Computed values

We ran GGA-PBEsol on Pb₃Mg₂S₄Se (space group Imm2) and found that its atomic volume is 30 Å3/atom.
When Ga₂Li₂MgSr (space group P3̄m1) is calculated with PET-OMat-S (machine-learned potential), the atomic volume is 23 Å3/atom.
Experiment gives GaAgSe2 (I-42d) a volume of 24.42 Å³/atom (diffraction). When chalcopyrite GaAgSe₂ (space group I4̄2d) is calculated with GGA-PBEsol, the atomic volume is 24 Å3/atom.
When Ni₅Ba₆O₁₅ (space group R32) is calculated with r²SCAN, the atomic volume is 14 Å3/atom.
When ordered Bi₂S₀.₅Se₂.₅ (space group C2/m) is calculated with PET-OMat-S (machine-learned potential), the atomic volume is 32 Å3/atom.
When Co₂S (space group Cmcm) is calculated with rev-vdW-DF2, the atomic volume is 14 Å3/atom.
We ran r²SCAN on SrPtPb (space group P213) (+3% biaxial strain in the (001) plane) and found that its atomic volume is 31 Å3/atom.
We ran r²SCAN on SnPb₃SeTe₂S (space group Pmm2) (Pmm2-type order, 62% pairs of dissimilar atoms) and found that its atomic volume is 32 Å3/atom.
When 3R-NbS₂ (at a pressure of 2 GPa) is calculated with rev-vdW-DF2, the atomic volume is 18 Å3/atom.
In experiments on SnSrO3 (Pnma), the volume is 13.13 Å³/atom (diffraction). We ran rigid-ion Morse (force field) on tetragonal SnSrO₃ (space group I4/mcm) and found that its atomic volume is 13 Å3/atom.
We ran HSEsol on AcCsTe₂ (space group P6₃/mmc) and found that its atomic volume is 45 Å3/atom.
We ran MACE-MPA-0 (machine-learned potential) on ReCsCl₆ (space group R3̄m) and found that its atomic volume is 33 Å3/atom.